Simulation summary

## Fr2Li3Br5 [C2/m]
SOGGA results
average electron effective mass: 0.32 m_0

## Mg2ZnCd3Se4Te2 [P1]
optB88-vdW results
remark: doubtful: it includes the strain energy of another functional's geometry
E_form: -0.76 eV per atom

## AgCo4Sn [F-43m]
HSE06 results
remark: doubtful
lowest zone-center optical phonon frequency (negative if imaginary): -286.6 cm⁻¹

## cubic gallium nitride
PET-MAD-S 1.6 (machine-learned potential) results
average lattice thermal conductivity at 300 K: 222.0 W/(m K)
average κL at 300 K (isotopically pure): 317.9 W/(m K)
experiment: GaN (hexagonal, P63mc): thermal conductivity = 210 W/(m K)

## In6N5As [P31m]
r2SCAN results
lowest zone-center optical phonon frequency (negative if imaginary): 73.49 cm⁻¹

## Al3PAs2 [Imm2]
MVS results
remark: doubtful
average electron effective mass: 0.32 m_0

## ScPtAs [F-43m]
r2SCAN results
E_form: -1.26 eV per atom

## LiTaOsSi [F-43m]
MS0 results
harmonic average of the effective mass of holes over crystal directions: 0.483 m_0

## silver(III) oxide [Fdd2], -1% equibiaxial strain in (100)
r2SCAN results
average volume per atom: 12.4 Å^3/atom
experiment: unstrained Ag2O3 (Fdd2): volume = 12.36 Å³/atom (diffraction)

## CsLaIn2I6 [R3]
rev-vdW-DF2 results
remark: doubtful: it includes the strain energy of another functional's geometry
E_form: -1.36 eV per atom

## Al2B3P4N [R3m]
PBEsol results
E_form: -0.02 eV per atom

## ordered Si0.5Sn0.5 [P63mc], (0001) plane strained biaxially by -1.5%, remaining dimensions unchanged
DSH results
computed VBM–CBM gap: 0.91 eV

## ordered Zn0.25Hg0.75Se [Amm2]
PBEsol results
average volume per atom: 28.6 Å^3/atom

## K2Li2SeTe [P4mm]
PBEsol+D3(BJ) results
average volume per atom: 24.7 Å^3/atom

## RhPt [P4/mmm]
PBEsol+DMFT results
maximum PM-phase persistent d-shell moment: 0.205 Bohr magnetons
largest instantaneous d-shell moment m_inst: 1.309 Bohr magnetons
quasiparticle mass renormalisation: 1.163

## Al2In2N2PAs [Pmm2], +1% equibiaxial strain in (100)
MACE-MPA-0 (machine-learned potential) results
remark: doubtful: it relaxed to a cell whose proportions differ from the given one's by over 8%
energy relative to the unstrained structure: 1.373 meV atom⁻¹
average in-plane normal stress (+ tensile, − compressive): 1.243 GPa